First-principles data

With DFT-PBEsol, we obtain for Mn2Fe2Co (space group Cm) (+1.2% biaxial strain in the (001) plane) (remark: doubtful) a longest Fe–X distance (X = first-shell neighbor) of 2.472 angstrom and an out-of-plane strain normal to (001) of -0.683 %.

In the lab, SrGa2H2 (P-3m1) shows a volume of 15.71 Å³/atom (diffraction). With DFT-PBEsol, we obtain for SrGa2H2 (space group P-3m1) a volume of 15.0 Å3/atom.

With DFT-PBE, we obtain for an atomically thin sheet of In4TeSe2S (remark: doubtful) an ionization energy of 5.72 eV.

With PET-MAD-S 1.6 (machine-learned potential), we obtain for WRu (space group P4/mmm) a volume of 14.8 Å3/atom.

In the lab, Bi2S3 (Pnma) shows a = 11.322 Å (powder X-ray diffraction, on the paper's own axes). In the lab, unstrained Bi2S3 (orthorhombic, Pnma) shows a density of 6.81 g/cm³. Calculations on bismuthinite (Bi2S3) (space group Pnma) (-2.4% biaxial strain in the (001) plane) with r2SCAN+D3(BJ) yield a lattice parameter a of 11.08 angstrom, a unit-cell edge length b of 3.886 angstrom, a cell parameter along the c axis of 11.27 angstrom, a volumetric mass density of 7.040 g/cm3, an average nearest-neighbor distance of 2.650 angstrom and a d_min(S–first shell) of 2.610 angstrom.

With GFN1-xTB (tight binding), we obtain for HfSi6C4Ge3 (space group R3m) a volume of 15.9 Å3/atom.

Measurements on unstrained InGaO3 (P63/mmc) find a volume of 11.42 Å³/atom (diffraction). Calculations on InGaO3 (space group R-3) (+1.6% biaxial strain in the (0001) plane) with DFT-PBEsol yield a volume of 11.4 Å3/atom.

Calculations on Nb2CN (space group Pmm2) (+1% biaxial strain in the (100) plane) with DFT-PBE yield a volume of 11.4 Å3/atom.

In experiments on TaRu (Pm-3m), the volume is 16.19 Å³/atom (diffraction). Calculations on B2 TaRu (space group Pm-3m) with AM05 yield a volume of 15.4 Å3/atom.

With DFT-r2SCAN, we obtain for a sheet of MnCl2 (on the lattice of CoCl2) a max. atomic spin moment ms of 4.426 μ_B.

With PET-OMAD-S (machine-learned potential), we obtain for SnBi2Te4 (space group I-4m2) a volume of 33.9 Å3/atom.

Calculations on ordered CsBr0.5I0.5 (space group P4/mmm) with PET-OMAD-S (machine-learned potential) yield a volume of 51.4 Å3/atom.

Experiment gives La2O3 (P-3m1) a band gap of 5.4 eV. With DFT-HSE06, we obtain for hexagonal La2O3 a calculated bandgap energy of 5.30 eV.

With MACE-MPA-0 (machine-learned potential), we obtain for wurtzite AlSb (space group P63mc) a C44 of 22.46 GPa.

Calculations on Sr2SnHfO6 (space group P4/mmm) with TPSS (remark: doubtful: it includes the strain energy of another functional's geometry) yield a formation energy of -2.86 eV/atom.

With DFT-PBEsol, we obtain for NaCd (space group Pmmn) (+2.4% uniaxial strain along [100]) a DOS within ~0.2 eV of EF of 0.400 states/eV per atom, an energy difference ΔE with respect to the unstrained lattice of 1.555 meV per atom and an axial stress under uniaxial loading (tensile positive) of 0.833 GPa.

With PET-MAD-S 1.6 (machine-learned potential), we obtain for B3V3N8 (space group P-6) (uniaxially strained by -4.5% along [1-100], zero transverse strain) an energy difference ΔE with respect to the unstrained lattice of 21.23 meV per atom and an axial stress under uniaxial loading (tensile positive) of -15.36 GPa.

With DFT-PBEsol, we obtain for La2MnFeO6 (space group R-3) (ε_[0001] = +2%, uniaxial) (remark: not the ground state) a lattice parameter a of 5.492 angstrom, a cell parameter along the c axis of 13.47 angstrom, a volumetric mass density of 6.861 g/cm3, an average nearest-neighbor distance of 2.030 angstrom, a d_min(O–first shell) of 1.932 angstrom and a longest O–X distance (X = first-shell neighbor) of 2.023 angstrom.

With DFT-PBEsol, we obtain for SrMnSbF (space group P4/nmm) (ε_[001] = -1.5%, uniaxial) a lattice parameter a of 4.230 angstrom, a cell parameter along the c axis of 9.227 angstrom, a volumetric mass density of 5.700 g/cm3, an average nearest-neighbor distance of 2.570 angstrom, a d_min(Mn–first shell) of 2.652 angstrom and a longest Mn–X distance (X = first-shell neighbor) of 2.991 angstrom.

With PET-OMAD-S (machine-learned potential), we obtain for ZrTaTi2Si4 (space group Pmmm) (under biaxial strain of -2.4% in the (100) plane) an energy difference ΔE with respect to the unstrained lattice of 8.986 meV per atom and an avg. in-plane stress (+ = tension) of -3.856 GPa.

With revTPSS, we obtain for rutile TiO2 (remark: doubtful: it includes the strain energy of another functional's geometry) an energy relative to the C2/m phase of -5.11 meV per atom.

With DFT-PBEsol, we obtain for Li2CuSb (space group F-43m) (+2% biaxial strain in the (001) plane) an energy difference ΔE with respect to the unstrained lattice of 2.583 meV per atom and an avg. in-plane stress (+ = tension) of 1.442 GPa.

With DFT-r2SCAN, we obtain for RuIrGeSi (space group P4mm) (remark: without LO-TO splitting) a highest-frequency Γ mode without LO–TO splitting of 397 cm^-1.

With DFT-PBE, we obtain for zinc blende InN (under biaxial strain of +2% in the (111) plane) an energy difference ΔE with respect to the unstrained lattice of 9.225 meV per atom and an avg. in-plane stress (+ = tension) of 4.804 GPa.